How well do first-principles methods describe Ni21Zn2B20 (I4/mmm)?

Volume
- calculated, DFT (r2SCAN): 8.38 Å³/atom
- expt.: 8.63 Å³/atom (293 K, diffraction)